{"formula": "BaCaIrAgN", "sg": "Imma", "case": "-0.5% (001) biaxial strain", "xc": "HSE06", "volume [Å3/atom]": 22.4}
{"formula": "K2NiF6", "sg": "Fm-3m", "xc": "r2SCAN", "volume [Å3/atom]": 14.3}
{"formula": "CaMg2Te3", "sg": "Immm", "xc": "PET-OMAD-S (machine-learned potential)", "enthalpy of formation [eV/atom]": -1.09}
{"formula": "Ba2Ag2S2Se", "sg": "C2/m", "case": "+3% (001) biaxial strain", "xc": "r2SCAN", "lowest q = 0 optical phonon frequency ν_opt (minus sign if imaginary) [cm⁻¹]": 46.98}
{"formula": "MgLa2SnO6", "sg": "R-3", "xc": "RPA@r²SCAN", "enthalpy of formation [eV/atom]": -3.07}
{"formula": "SrTiO3", "sg": "R-3c", "xc": "WC", "volume [Å3/atom]": 11.9, "measured": "SrTiO3 (Pm-3m): volume 11.91 Å³/atom (diffraction)"}
{"formula": "MgCa2Pt2", "sg": "Immm", "xc": "PBEsol", "enthalpy of formation [eV/atom]": -0.83}
{"formula": "K4Pb2S2TeSe", "sg": "Pm", "xc": "PBEsol", "enthalpy of formation [eV/atom]": -0.85}
{"formula": "Ga5Al2P3Sb4", "sg": "R3m", "case": "-1.5% (0001) biaxial strain", "xc": "HSE12s+SOC", "volume [Å3/atom]": 24.5}
{"formula": "Ag2ZnSiO4", "sg": "Pc", "case": "+1% uniaxial strain along [001]", "xc": "PBEsol", "strain energy Es [meV per atom]": 0.189, "σ (uniaxial, tension positive) [GPa]": 0.480}
{"formula": "LaTi2Zn", "sg": "P4/mmm", "xc": "PBEsol", "remark": "without LO-TO splitting", "highest phonon wavenumber at q = 0 (without LO–TO splitting) [cm⁻¹]": 220}
{"formula": "La4N2S3", "sg": "C2/c", "case": "+3% strain along the [010] axis, no transverse cell relaxation", "xc": "r2SCAN", "low-frequency dielectric constant": 22.8}